Relaxed structures from a DFT study of Si on S's site in Sb2S3 (Pnma)

They can include metastable forms and reference structures, such as a clean host or a free molecule. Learned potentials proposed many of the starting structures, and made any amorphous part.

A periodic cell (35 S, 24 Sb and 1 Si atoms), relaxed in DD-RSH-CAM:
60
Lattice="0 0 -11.2231 0 -11.4668 0 -11.522 0 0" pbc="T T T"
Sb -7.508 -10.144 -11.117
Sb -9.534 -6.908 -10.463
Sb -5.698 -6.871 -10.472
Sb -1.873 -6.923 -10.448
S -1.95 -1.457 -10.154
S -9.65 -1.436 -10.18
S -5.808 -1.425 -10.193
S -5.822 -9.191 -9.493
S -9.548 -9.124 -9.422
S -1.826 -9.126 -9.348
Sb -7.721 -2.476 -8.898
Sb -3.89 -2.506 -8.903
Sb -0.02 -2.52 -8.913
S -11.465 -6.265 -8.667
S -3.853 -6.333 -8.663
S -7.631 -6.238 -8.691
Sb -11.49 -8.37 -7.438
S -7.705 -0.504 -7.387
S -3.882 -0.538 -7.379
S -0.024 -0.54 -7.342
Sb -7.591 -8.246 -7.237
Sb -3.785 -8.317 -7.136
S -9.622 -3.465 -6.624
S -5.79 -3.428 -6.631
S -1.941 -3.432 -6.646
S -9.513 -7.19 -5.973
S -1.832 -7.399 -5.891
S -5.692 -7.209 -5.863
Sb -5.817 -1.18 -5.679
Sb -9.73 -1.157 -5.592
Sb -1.953 -1.194 -5.608
Sb -0.007 -4.547 -4.979
Sb -3.858 -4.558 -4.853
Sb -7.716 -4.518 -4.882
S -3.814 -10.087 -4.528
S -7.571 -10.046 -4.537
Si -11.259 -10.465 -4.141
S -0.036 -2.295 -3.973
S -7.69 -2.304 -3.852
S -3.858 -2.306 -3.894
Sb -9.462 -8.602 -3.769
Sb -5.686 -8.905 -3.379
Sb -1.859 -8.943 -3.359
S -9.645 -5.161 -3.175
S -1.915 -5.195 -3.167
S -5.755 -5.198 -3.132
S -10.158 -10.989 -2.247
S -5.684 -10.859 -1.678
S -2.006 -10.918 -1.716
Sb -1.928 -3.265 -1.583
Sb -9.608 -3.214 -1.592
Sb -5.766 -3.212 -1.636
S -7.634 -7.952 -0.934
S -0.008 -7.973 -0.948
S -3.798 -8.001 -0.84
S -7.685 -4.283 -0.357
S -11.517 -4.322 -0.325
S -3.838 -4.306 -0.331
Sb -0.014 -10.313 -0.226
Sb -3.812 -10.309 -0.012

A periodic cell (35 S, 24 Sb and 1 Si atoms, charge -1, net moment 1 μB), relaxed in DD-RSH-CAM:
60
Lattice="0 0 -11.2231 0 -11.4668 0 -11.522 0 0" pbc="T T T"
Sb -7.711 -10.261 -11.21
Sb -3.833 -10.265 -11.213
Sb -5.753 -6.946 -10.47
Sb -9.621 -6.913 -10.41
Sb -1.89 -6.914 -10.407
S -9.642 -1.481 -10.169
S -5.796 -1.467 -10.192
S -1.947 -1.486 -10.167
S -9.612 -9.164 -9.435
S -1.908 -9.165 -9.425
S -5.753 -9.134 -9.358
Sb -0.029 -2.594 -8.91
Sb -7.709 -2.515 -8.9
Sb -3.879 -2.525 -8.909
S -11.518 -6.276 -8.686
S -7.705 -6.247 -8.682
S -3.803 -6.246 -8.673
S -0.027 -0.584 -7.402
S -7.698 -0.526 -7.402
S -3.879 -0.539 -7.403
Sb -7.649 -8.236 -7.205
Sb -3.837 -8.246 -7.213
Sb -11.495 -8.327 -7.087
S -9.619 -3.422 -6.641
S -5.78 -3.418 -6.631
S -1.933 -3.424 -6.648
S -9.589 -7.186 -5.893
S -5.743 -7.188 -5.911
S -1.878 -7.218 -5.878
Sb -5.8 -1.166 -5.668
Sb -1.916 -1.153 -5.642
Sb -9.697 -1.135 -5.633
Sb -7.7 -4.517 -4.892
Sb -3.84 -4.527 -4.878
Sb -0.004 -4.514 -4.943
Si -0.01 -10.189 -4.719
S -3.908 -10.079 -4.558
S -7.671 -10.061 -4.547
S -0.02 -2.238 -3.962
S -7.699 -2.283 -3.897
S -3.852 -2.283 -3.904
Sb -1.962 -8.957 -3.388
Sb -9.604 -8.924 -3.376
Sb -5.781 -8.978 -3.313
S -5.764 -5.171 -3.157
S -9.625 -5.143 -3.174
S -1.91 -5.146 -3.169
S -9.596 -10.882 -1.727
S -5.766 -10.918 -1.707
S -1.934 -10.9 -1.727
Sb -9.593 -3.202 -1.596
Sb -5.756 -3.199 -1.623
Sb -1.919 -3.206 -1.586
S -7.63 -8.002 -0.89
S -3.883 -8.004 -0.894
S -0.004 -8.003 -0.948
S -11.511 -4.306 -0.36
S -7.678 -4.288 -0.373
S -3.827 -4.294 -0.367
Sb -0.006 -10.254 -0.015

A periodic cell (35 S, 24 Sb and 1 Si atoms, charge -2), relaxed in DD-RSH-CAM:
60
Lattice="0 0 -11.2231 0 -11.4668 0 -11.522 0 0" pbc="T T T"
Sb -7.737 -10.252 -11.172
Sb -3.824 -10.259 -11.197
Sb -0.021 -10.225 -11.185
Sb -5.747 -6.969 -10.548
Sb -9.685 -6.853 -10.369
Sb -1.82 -6.848 -10.37
S -9.632 -1.488 -10.17
S -5.784 -1.489 -10.199
S -1.931 -1.496 -10.167
S -9.6 -9.153 -9.478
S -1.927 -9.154 -9.489
S -5.745 -9.102 -9.355
Sb -0.017 -2.633 -8.934
Sb -7.695 -2.519 -8.896
Sb -3.874 -2.533 -8.908
S -11.52 -6.176 -8.77
S -7.727 -6.211 -8.701
S -3.772 -6.213 -8.695
S -0.022 -0.6 -7.403
S -7.687 -0.524 -7.422
S -3.869 -0.539 -7.421
Sb -7.664 -8.189 -7.227
Sb -3.815 -8.195 -7.227
Sb -11.496 -8.568 -6.744
S -9.618 -3.43 -6.638
S -5.771 -3.417 -6.648
S -1.912 -3.432 -6.649
S -5.739 -7.169 -5.935
S -1.881 -7.19 -5.86
S -9.579 -7.19 -5.848
Sb -5.802 -1.157 -5.702
Sb -9.734 -1.102 -5.604
Sb -1.888 -1.137 -5.632
Sb -11.506 -4.524 -5.011
Sb -7.702 -4.524 -4.894
Sb -3.819 -4.539 -4.864
Si -11.516 -10.239 -4.662
S -7.672 -10.095 -4.559
S -3.886 -10.096 -4.565
S -0.013 -2.24 -3.999
S -7.676 -2.287 -3.908
S -3.851 -2.288 -3.911
Sb -1.947 -9.021 -3.364
Sb -9.59 -9.001 -3.34
Sb -5.777 -9.043 -3.258
S -5.752 -5.175 -3.155
S -9.614 -5.13 -3.187
S -1.896 -5.134 -3.178
S -5.765 -10.981 -1.708
S -9.579 -10.913 -1.677
S -1.943 -10.924 -1.692
Sb -9.565 -3.173 -1.63
Sb -5.743 -3.181 -1.645
Sb -1.923 -3.177 -1.62
S -3.919 -8.032 -0.951
S 0.001 -8.008 -0.963
S -7.597 -8.03 -0.93
S -11.499 -4.259 -0.403
S -7.67 -4.274 -0.397
S -3.81 -4.278 -0.387

A periodic cell (35 S, 24 Sb and 1 Si atoms, charge +4), relaxed in HSE06 with forces of up to 0.12 eV/Å left:
60
Lattice="0 0 -11.2231 0 -11.4668 0 -11.522 0 0" pbc="T T T"
Sb -4.075 -10.329 -11.042
Sb -11.367 -10.495 -10.896
Sb -5.85 -7.002 -10.559
Sb -9.618 -6.985 -10.315
Sb -2.091 -6.947 -10.305
S -9.748 -1.469 -10.201
S -5.846 -1.455 -10.19
S -2.012 -1.514 -10.187
S -5.78 -9.314 -9.529
S -9.701 -9.348 -9.439
S -1.851 -9.203 -9.307
Sb -3.934 -2.519 -8.899
Sb -0.122 -2.529 -8.874
Sb -7.76 -2.45 -8.836
S -7.73 -6.527 -8.727
S -3.908 -6.385 -8.681
S -11.493 -6.378 -8.556
Sb -0.101 -8.497 -7.375
S -3.951 -0.554 -7.388
S -7.793 -0.497 -7.356
S -0.087 -0.534 -7.381
Sb -3.956 -8.408 -7.206
Sb -7.622 -8.477 -6.991
S -2.023 -3.422 -6.657
S -9.666 -3.384 -6.607
S -5.888 -3.401 -6.642
S -1.999 -7.294 -5.992
S -5.758 -7.218 -5.959
S -9.519 -7.267 -5.936
Sb -2.053 -1.212 -5.651
Sb -9.722 -1.17 -5.601
Sb -5.876 -1.18 -5.642
Sb -0.141 -4.473 -4.946
Sb -7.766 -4.429 -4.935
Sb -3.947 -4.512 -4.812
S -3.798 -10.099 -4.454
S -7.585 -9.956 -4.449
S -0.237 -9.981 -4.203
S -7.767 -2.252 -3.883
S -3.944 -2.264 -3.905
S -0.107 -2.277 -3.93
Sb -2.108 -8.473 -3.728
Sb -8.627 -7.718 -3.616
Sb -5.662 -8.967 -3.279
S -9.769 -5.152 -3.208
S -5.827 -5.196 -3.16
S -2.005 -5.176 -3.184
Si -10.47 -9.277 -2.64
S -9.687 -11.04 -1.706
S -5.76 -10.965 -1.701
Sb -5.832 -3.314 -1.564
Sb -9.687 -3.313 -1.485
Sb -1.98 -3.301 -1.507
S -0.112 -8.393 -1.084
S -7.739 -8.149 -0.844
S -3.79 -8.118 -0.82
S -7.753 -4.412 -0.311
S -3.893 -4.393 -0.304
S -0.069 -4.409 -0.29
Sb -7.673 -10.472 -0.08

A periodic cell (35 S, 24 Sb and 1 Si atoms, charge +3, atomic moments summing to 0.5 μB), relaxed in HSE06 with forces of up to 0.12 eV/Å left:
60
Lattice="0 0 -11.2231 0 -11.4668 0 -11.522 0 0" pbc="T T T"
Sb -4.074 -10.302 -11.102
Sb -11.404 -10.456 -10.965
Sb -5.827 -7.019 -10.575
Sb -9.608 -7.008 -10.332
Sb -2.028 -6.974 -10.286
S -9.741 -1.472 -10.174
S -5.84 -1.465 -10.163
S -2.011 -1.502 -10.143
S -5.782 -9.331 -9.57
S -9.711 -9.376 -9.484
S -1.828 -9.239 -9.342
Sb -3.934 -2.543 -8.885
Sb -0.115 -2.529 -8.856
Sb -7.757 -2.46 -8.823
S -7.739 -6.545 -8.745
S -3.893 -6.414 -8.7
S -11.49 -6.419 -8.556
S -3.947 -0.582 -7.364
Sb -0.012 -8.528 -7.324
S -7.781 -0.51 -7.335
S -0.079 -0.543 -7.344
Sb -3.931 -8.416 -7.186
Sb -7.682 -8.498 -6.989
S -9.662 -3.387 -6.569
S -5.885 -3.417 -6.611
S -2.014 -3.435 -6.619
S -5.762 -7.259 -5.956
S -2.072 -7.243 -5.954
S -9.529 -7.218 -5.926
Sb -9.716 -1.156 -5.569
Sb -5.856 -1.196 -5.615
Sb -2.043 -1.218 -5.623
Sb -0.12 -4.472 -4.924
Sb -7.756 -4.445 -4.899
Sb -3.927 -4.545 -4.773
S -3.785 -10.116 -4.47
S -7.635 -9.941 -4.504
S -0.221 -9.93 -4.306
S -3.942 -2.278 -3.872
S -0.096 -2.272 -3.908
S -7.76 -2.263 -3.848
Sb -2.201 -8.374 -3.736
Sb -8.633 -7.717 -3.606
Sb -5.658 -8.95 -3.366
S -9.759 -5.138 -3.167
S -5.82 -5.203 -3.119
S -1.988 -5.161 -3.142
Si -10.5 -9.293 -2.725
S -9.692 -11.041 -1.79
S -5.786 -10.94 -1.743
Sb -5.825 -3.291 -1.557
Sb -9.678 -3.281 -1.459
Sb -1.975 -3.274 -1.48
S -0.156 -8.403 -1.161
S -7.746 -8.146 -0.872
S -3.809 -8.091 -0.861
S -7.75 -4.389 -0.299
S -3.887 -4.367 -0.287
S -0.068 -4.384 -0.267
Sb -7.71 -10.48 -0.13

A periodic cell (35 S, 24 Sb and 1 Si atoms, charge +2), relaxed in HSE06 with forces of up to 0.13 eV/Å left:
60
Lattice="0 0 -11.2231 0 -11.4668 0 -11.522 0 0" pbc="T T T"
Sb -7.598 -10.228 -11.167
Sb -5.769 -6.943 -10.569
Sb -9.527 -6.907 -10.369
Sb -2.061 -6.876 -10.313
S -9.68 -1.457 -10.213
S -1.973 -1.454 -10.192
S -5.832 -1.436 -10.18
S -9.62 -9.18 -9.47
S -5.867 -9.223 -9.544
S -1.855 -9.152 -9.424
Sb -7.743 -2.492 -8.913
Sb -3.905 -2.506 -8.925
Sb -0.058 -2.494 -8.924
S -3.894 -6.38 -8.678
S -7.685 -6.306 -8.716
S -0.003 -6.311 -8.624
Sb -0.108 -8.439 -7.465
S -3.888 -0.567 -7.386
S -7.746 -0.544 -7.379
S -0.038 -0.541 -7.375
Sb -7.597 -8.362 -7.314
Sb -3.836 -8.409 -7.096
S -9.635 -3.416 -6.613
S -5.811 -3.445 -6.649
S -1.973 -3.441 -6.646
S -9.549 -7.242 -6.072
S -5.742 -7.251 -5.971
S -1.905 -7.416 -5.932
Sb -5.797 -1.222 -5.661
Sb -1.984 -1.232 -5.654
Sb -9.631 -1.196 -5.642
Sb -3.88 -4.562 -4.866
Sb -7.709 -4.495 -4.911
Sb -0.065 -4.523 -4.916
S -3.772 -10.133 -4.562
S -7.583 -10.061 -4.504
S -7.719 -2.284 -3.917
S -3.888 -2.313 -3.934
S -0.061 -2.315 -3.918
Sb -8.722 -7.935 -3.835
Sb -5.644 -9.002 -3.41
Sb -1.939 -8.868 -3.265
S -5.793 -5.194 -3.164
S -1.962 -5.209 -3.173
S -9.687 -5.138 -3.186
Si -10.784 -9.248 -2.888
S -9.957 -10.975 -1.973
S -5.725 -10.91 -1.716
S -1.996 -10.903 -1.75
Sb -5.787 -3.267 -1.604
Sb -1.944 -3.267 -1.609
Sb -9.645 -3.23 -1.541
S -11.473 -8.151 -1.104
S -7.702 -8.006 -0.905
S -3.836 -8.024 -0.858
S -7.71 -4.34 -0.349
S -3.864 -4.331 -0.344
S -0.03 -4.324 -0.346
Sb -3.866 -10.349 -0.071
Sb -0.059 -10.421 -0.042

A periodic cell (35 S, 24 Sb and 1 Si atoms, charge +1, atomic moments summing to 0.5 μB), relaxed in HSE06 with forces of up to 0.13 eV/Å left:
60
Lattice="0 0 -11.2231 0 -11.4668 0 -11.522 0 0" pbc="T T T"
Sb -7.522 -10.146 -11.132
Sb -9.534 -6.938 -10.502
Sb -5.682 -6.871 -10.465
Sb -1.844 -6.931 -10.485
S -9.658 -1.437 -10.179
S -5.825 -1.414 -10.153
S -1.972 -1.451 -10.149
S -5.82 -9.197 -9.527
S -9.541 -9.137 -9.452
S -1.823 -9.125 -9.37
Sb -7.747 -2.49 -8.913
Sb -3.898 -2.502 -8.9
Sb -0.039 -2.497 -8.915
S -11.46 -6.285 -8.695
S -7.615 -6.259 -8.724
S -3.856 -6.349 -8.695
Sb -0.026 -8.391 -7.501
S -3.888 -0.551 -7.362
S -7.743 -0.539 -7.359
S -0.034 -0.538 -7.351
Sb -7.549 -8.255 -7.285
Sb -3.801 -8.304 -7.145
S -9.641 -3.435 -6.605
S -5.801 -3.437 -6.612
S -1.956 -3.432 -6.628
S -9.492 -7.196 -6.038
S -1.841 -7.408 -5.931
S -5.689 -7.205 -5.889
Sb -9.685 -1.184 -5.64
Sb -5.82 -1.21 -5.647
Sb -1.995 -1.217 -5.631
Sb -7.729 -4.498 -4.869
Sb -3.892 -4.546 -4.865
Sb -0.047 -4.538 -4.891
S -3.797 -10.092 -4.504
S -7.516 -10.047 -4.522
Si -11.096 -10.313 -3.964
Sb -9.283 -8.46 -3.871
S -7.729 -2.272 -3.889
S -3.873 -2.3 -3.914
S -0.044 -2.311 -3.92
Sb -1.864 -8.999 -3.337
Sb -5.654 -8.909 -3.338
S -9.65 -5.15 -3.151
S -5.785 -5.16 -3.142
S -1.949 -5.196 -3.149
S -10.154 -11.06 -2.17
S -5.679 -10.864 -1.684
S -1.993 -10.93 -1.701
Sb -1.938 -3.257 -1.592
Sb -9.625 -3.208 -1.576
Sb -5.777 -3.215 -1.593
S -7.661 -7.983 -0.957
S -3.762 -8.02 -0.868
S 0 -7.998 -0.938
S -7.689 -4.282 -0.346
S -3.864 -4.297 -0.335
S -0.013 -4.298 -0.33
Sb -0.023 -10.315 -0.169
Sb -3.822 -10.309 -0.035

A periodic cell (35 S, 24 Sb and 1 Si atoms), relaxed in HSE06 with forces of up to 0.11 eV/Å left:
60
Lattice="0 0 -11.2231 0 -11.4668 0 -11.522 0 0" pbc="T T T"
Sb -7.5 -10.129 -11.114
Sb -9.535 -6.923 -10.456
Sb -5.698 -6.88 -10.464
Sb -1.872 -6.934 -10.443
S -9.647 -1.44 -10.168
S -5.803 -1.429 -10.181
S -1.947 -1.459 -10.142
S -5.822 -9.19 -9.5
S -9.548 -9.128 -9.427
S -1.825 -9.125 -9.352
Sb -7.718 -2.468 -8.896
Sb -3.887 -2.5 -8.901
Sb -0.017 -2.514 -8.911
S -11.463 -6.273 -8.671
S -3.856 -6.347 -8.667
S -7.634 -6.249 -8.694
Sb -11.496 -8.364 -7.44
S -3.882 -0.551 -7.372
S -7.704 -0.517 -7.379
S -0.024 -0.554 -7.337
Sb -7.589 -8.24 -7.236
Sb -3.789 -8.314 -7.142
S -9.624 -3.463 -6.612
S -5.789 -3.432 -6.625
S -1.939 -3.433 -6.638
S -9.51 -7.207 -5.975
S -1.839 -7.403 -5.906
S -5.691 -7.215 -5.874
Sb -5.819 -1.193 -5.683
Sb -9.736 -1.167 -5.591
Sb -1.955 -1.207 -5.611
Sb -0.007 -4.532 -4.973
Sb -7.719 -4.502 -4.881
Sb -3.858 -4.545 -4.847
S -3.815 -10.088 -4.518
S -7.567 -10.044 -4.526
Si -11.261 -10.465 -4.149
S -0.035 -2.289 -3.976
S -7.69 -2.3 -3.859
S -3.856 -2.303 -3.9
Sb -9.466 -8.615 -3.78
Sb -1.86 -8.955 -3.362
Sb -5.681 -8.911 -3.374
S -1.916 -5.182 -3.171
S -9.643 -5.148 -3.18
S -5.754 -5.187 -3.14
S -10.174 -10.979 -2.248
S -2.005 -10.903 -1.714
S -5.677 -10.842 -1.672
Sb -1.929 -3.27 -1.587
Sb -9.607 -3.222 -1.596
Sb -5.765 -3.221 -1.639
S -0.012 -7.967 -0.942
S -7.634 -7.949 -0.924
S -3.796 -7.993 -0.832
S -7.685 -4.281 -0.37
S -11.517 -4.318 -0.339
S -3.838 -4.304 -0.343
Sb -0.017 -10.299 -0.235
Sb -3.807 -10.294 -0.02

A periodic cell (35 S, 24 Sb and 1 Si atoms, charge -1, atomic moments summing to 0.4 μB), relaxed in HSE06:
60
Lattice="0 0 -11.2231 0 -11.4668 0 -11.522 0 0" pbc="T T T"
Sb -7.712 -10.245 -11.211
Sb -3.833 -10.25 -11.215
Sb -5.754 -6.962 -10.467
Sb -9.624 -6.928 -10.408
Sb -1.888 -6.931 -10.403
S -9.641 -1.484 -10.156
S -5.793 -1.471 -10.18
S -1.946 -1.49 -10.155
S -9.612 -9.166 -9.439
S -1.909 -9.169 -9.43
S -5.753 -9.137 -9.36
Sb -0.028 -2.584 -8.906
Sb -7.707 -2.509 -8.898
Sb -3.877 -2.519 -8.905
S -11.518 -6.298 -8.691
S -7.708 -6.26 -8.689
S -3.801 -6.26 -8.68
S -3.877 -0.553 -7.395
S -0.026 -0.593 -7.397
S -7.698 -0.541 -7.395
Sb -7.652 -8.228 -7.206
Sb -3.835 -8.24 -7.215
Sb -11.498 -8.325 -7.084
S -9.62 -3.422 -6.634
S -5.78 -3.421 -6.627
S -1.931 -3.423 -6.641
S -9.592 -7.193 -5.902
S -5.743 -7.19 -5.927
S -1.879 -7.222 -5.888
Sb -5.8 -1.18 -5.672
Sb -9.7 -1.15 -5.638
Sb -1.913 -1.166 -5.646
Sb -7.702 -4.503 -4.891
Sb -3.84 -4.512 -4.875
Sb -0.004 -4.502 -4.941
Si -0.008 -10.187 -4.715
S -7.671 -10.062 -4.537
S -3.904 -10.08 -4.548
S -0.019 -2.237 -3.966
S -7.7 -2.279 -3.903
S -3.85 -2.278 -3.909
Sb -1.96 -8.966 -3.388
Sb -9.604 -8.938 -3.375
Sb -5.779 -8.985 -3.315
S -5.764 -5.156 -3.165
S -9.625 -5.129 -3.179
S -1.911 -5.13 -3.175
S -9.595 -10.864 -1.717
S -5.766 -10.899 -1.7
S -1.935 -10.88 -1.718
Sb -9.594 -3.207 -1.598
Sb -5.757 -3.206 -1.627
Sb -1.919 -3.212 -1.588
S -7.629 -7.998 -0.887
S -3.884 -7.999 -0.891
S -0.004 -8 -0.946
S -11.512 -4.302 -0.37
S -7.679 -4.286 -0.385
S -3.829 -4.291 -0.379
Sb -0.007 -10.239 -0.015

A periodic cell (35 S, 24 Sb and 1 Si atoms, charge -2), relaxed in HSE06 with forces of up to 0.10 eV/Å left:
60
Lattice="0 0 -11.2231 0 -11.4668 0 -11.522 0 0" pbc="T T T"
Sb -7.741 -10.237 -11.18
Sb -3.823 -10.246 -11.205
Sb -0.023 -10.208 -11.19
Sb -5.748 -6.986 -10.551
Sb -9.692 -6.86 -10.359
Sb -1.815 -6.856 -10.36
S -9.63 -1.492 -10.156
S -5.781 -1.494 -10.187
S -1.932 -1.5 -10.154
S -9.601 -9.155 -9.488
S -1.927 -9.155 -9.498
S -5.745 -9.107 -9.363
Sb -0.017 -2.62 -8.931
Sb -7.692 -2.513 -8.892
Sb -3.874 -2.528 -8.904
S -11.521 -6.187 -8.776
S -7.731 -6.223 -8.706
S -3.768 -6.224 -8.699
S -3.868 -0.552 -7.413
S -0.022 -0.609 -7.396
S -7.686 -0.536 -7.413
Sb -7.666 -8.184 -7.232
Sb -3.813 -8.189 -7.231
Sb -11.493 -8.579 -6.725
S -9.622 -3.428 -6.629
S -5.771 -3.419 -6.642
S -1.91 -3.43 -6.641
S -9.58 -7.198 -5.856
S -5.739 -7.172 -5.95
S -1.878 -7.198 -5.869
Sb -5.802 -1.17 -5.704
Sb -9.738 -1.114 -5.605
Sb -1.887 -1.148 -5.634
Sb -11.507 -4.511 -5.014
Sb -7.704 -4.509 -4.893
Sb -3.819 -4.524 -4.859
Si -11.513 -10.233 -4.655
S -3.885 -10.1 -4.553
S -7.669 -10.097 -4.546
S -0.013 -2.237 -4.006
S -7.678 -2.283 -3.914
S -3.848 -2.283 -3.916
Sb -1.95 -9.03 -3.363
Sb -5.774 -9.053 -3.254
Sb -9.583 -9.01 -3.338
S -5.752 -5.161 -3.163
S -9.614 -5.118 -3.195
S -1.897 -5.122 -3.185
S -5.765 -10.973 -1.702
S -9.58 -10.899 -1.674
S -1.944 -10.911 -1.688
Sb -9.566 -3.181 -1.637
Sb -5.744 -3.186 -1.649
Sb -1.925 -3.186 -1.624
S 0 -8.002 -0.959
S -7.593 -8.025 -0.927
S -3.923 -8.028 -0.947
S -11.499 -4.254 -0.416
S -7.671 -4.27 -0.41
S -3.813 -4.274 -0.399

A periodic cell (36 S and 24 Sb atoms), relaxed in DD-RSH-CAM:
60
Lattice="0 0 -11.2231 0 -11.4668 0 -11.522 0 0" pbc="T T T"
Sb -9.591 -6.961 -10.46
Sb -5.75 -6.961 -10.46
Sb -1.91 -6.961 -10.46
S -9.622 -1.451 -10.125
S -5.781 -1.451 -10.125
S -1.941 -1.451 -10.125
S -9.601 -9.175 -9.51
S -5.761 -9.175 -9.51
S -1.92 -9.175 -9.51
Sb -7.7 -2.498 -8.899
Sb -3.859 -2.498 -8.899
Sb -0.018 -2.498 -8.899
S -11.515 -6.3 -8.752
S -7.674 -6.3 -8.752
S -3.833 -6.3 -8.752
S -7.692 -0.583 -7.354
S -3.851 -0.583 -7.354
S -0.01 -0.583 -7.354
Sb -11.501 -8.215 -7.202
Sb -7.66 -8.215 -7.202
Sb -3.819 -8.215 -7.202
S -9.6 -3.446 -6.577
S -5.759 -3.446 -6.577
S -1.919 -3.446 -6.577
S -9.579 -7.175 -5.973
S -5.739 -7.175 -5.973
S -1.898 -7.175 -5.973
Sb -9.613 -1.226 -5.642
Sb -5.772 -1.226 -5.642
Sb -1.932 -1.226 -5.642
Sb -11.512 -4.504 -4.846
Sb -7.671 -4.504 -4.846
Sb -3.831 -4.504 -4.846
S -7.702 -10.022 -4.515
S -3.862 -10.022 -4.515
S -0.021 -10.022 -4.515
S -7.683 -2.286 -3.906
S -3.842 -2.286 -3.906
S -0.002 -2.286 -3.906
Sb -9.622 -8.983 -3.286
Sb -5.782 -8.983 -3.286
Sb -1.941 -8.983 -3.286
S -9.592 -5.151 -3.138
S -5.751 -5.151 -3.137
S -1.91 -5.151 -3.138
S -9.609 -10.9 -1.738
S -5.768 -10.9 -1.738
S -1.928 -10.9 -1.738
Sb -9.583 -3.238 -1.591
Sb -5.742 -3.238 -1.591
Sb -1.902 -3.238 -1.591
S -7.682 -8.027 -0.971
S -3.841 -8.027 -0.971
S -0.001 -8.027 -0.971
S -11.501 -4.285 -0.365
S -7.66 -4.285 -0.365
S -3.82 -4.285 -0.365
Sb -7.693 -10.242 -0.027
Sb -3.852 -10.242 -0.027
Sb -0.012 -10.242 -0.027

A periodic cell (35 S, 24 Sb and 1 Si atoms, charge -1, atomic moments summing to 0.5 μB), relaxed in DD-RSH-CAM with forces of up to 0.11 eV/Å left:
60
Lattice="0 0 -11.2231 0 -11.4668 0 -11.522 0 0" pbc="T T T"
Sb -7.721 -10.223 -11.22
Sb -5.747 -6.985 -10.473
Sb -9.628 -6.941 -10.376
Sb -1.875 -6.944 -10.372
S -5.794 -1.474 -10.163
S -9.641 -1.481 -10.136
S -1.946 -1.485 -10.135
S -9.613 -9.174 -9.467
S -1.909 -9.176 -9.46
S -5.752 -9.138 -9.391
Sb -0.031 -2.56 -8.915
Sb -7.706 -2.488 -8.899
Sb -3.883 -2.498 -8.907
S -11.517 -6.32 -8.677
S -7.711 -6.269 -8.694
S -3.791 -6.267 -8.685
S -7.692 -0.558 -7.395
S -3.885 -0.57 -7.395
S -0.029 -0.611 -7.388
Sb -7.647 -8.205 -7.215
Sb -3.834 -8.211 -7.222
Sb -11.493 -8.317 -7.057
S -9.624 -3.428 -6.609
S -5.781 -3.432 -6.602
S -1.928 -3.431 -6.619
S -9.587 -7.196 -5.916
S -5.742 -7.19 -5.947
S -1.881 -7.221 -5.905
Sb -5.807 -1.204 -5.685
Sb -1.922 -1.19 -5.655
Sb -9.709 -1.171 -5.647
Sb -7.702 -4.474 -4.874
Sb -3.834 -4.486 -4.856
Sb -0.001 -4.478 -4.932
Si -0.012 -10.184 -4.72
S -7.668 -10.072 -4.515
S -3.905 -10.082 -4.525
S -0.021 -2.221 -3.997
S -7.7 -2.269 -3.921
S -3.852 -2.269 -3.928
Sb -9.595 -8.974 -3.377
Sb -1.968 -8.995 -3.392
Sb -5.781 -9.016 -3.311
S -9.627 -5.116 -3.179
S -5.761 -5.144 -3.166
S -1.907 -5.119 -3.175
S -5.767 -10.889 -1.693
S -1.939 -10.859 -1.72
S -9.594 -10.848 -1.713
Sb -9.59 -3.232 -1.601
Sb -5.753 -3.228 -1.628
Sb -1.921 -3.236 -1.591
S -7.632 -7.989 -0.869
S -3.881 -7.989 -0.878
S -0.003 -7.986 -0.92
S -11.513 -4.305 -0.393
S -7.676 -4.289 -0.406
S -3.827 -4.296 -0.399
Sb -3.835 -10.225 -0.007
Sb -0.015 -10.21 -0.03

A periodic cell (36 S and 24 Sb atoms), relaxed in DD-RSH-CAM:
60
Lattice="0 0 -11.2231 0 -11.4668 0 -11.522 0 0" pbc="T T T"
Sb -0.043 -10.182 -11.158
Sb -5.727 -7.026 -10.549
Sb -9.57 -6.922 -10.4
Sb -1.877 -6.928 -10.378
S -5.777 -1.462 -10.129
S -9.598 -1.441 -10.148
S -1.93 -1.449 -10.1
S -9.623 -9.184 -9.544
S -1.854 -9.186 -9.517
S -5.74 -9.131 -9.423
Sb -7.696 -2.494 -8.92
Sb -3.855 -2.51 -8.878
Sb -0.004 -2.481 -8.894
S -11.489 -6.3 -8.702
S -7.753 -6.279 -8.741
S -3.713 -6.282 -8.735
S -11.493 -0.559 -7.362
S -7.72 -0.576 -7.367
S -3.891 -0.58 -7.354
Sb -7.659 -8.205 -7.219
Sb -3.797 -8.21 -7.219
Sb -11.482 -8.21 -7.11
S -5.789 -3.439 -6.568
S -1.919 -3.411 -6.602
S -9.589 -3.445 -6.548
S -5.727 -7.155 -6.027
S -9.576 -7.172 -5.908
S -1.862 -7.191 -5.907
Sb -5.871 -1.21 -5.651
Sb -9.706 -1.207 -5.647
Sb -2.046 -1.227 -5.622
Sb -7.666 -4.463 -4.891
Sb -11.494 -4.503 -4.831
Sb -3.813 -4.519 -4.814
S -3.854 -10.025 -4.552
S -7.668 -10.014 -4.543
S 0.001 -10.035 -4.438
S -7.674 -2.282 -3.881
S -3.823 -2.268 -3.934
S -0.011 -2.272 -3.909
Sb -5.763 -8.988 -3.344
Sb -1.939 -8.981 -3.266
Sb -9.596 -8.983 -3.239
S -9.608 -5.14 -3.143
S -5.703 -5.141 -3.14
S -1.915 -5.133 -3.123
S -5.758 -10.895 -1.757
S -9.501 -10.91 -1.721
S -2.013 -10.904 -1.727
Sb -9.584 -3.224 -1.611
Sb -5.734 -3.241 -1.573
Sb -1.904 -3.223 -1.556
S -11.511 -8.063 -1.041
S -7.623 -8.01 -0.927
S -3.871 -8.006 -0.93
S -11.5 -4.265 -0.361
S -7.658 -4.294 -0.392
S -3.806 -4.293 -0.339
Sb -3.888 -10.278 -0.09
Sb -7.721 -10.265 -0.033
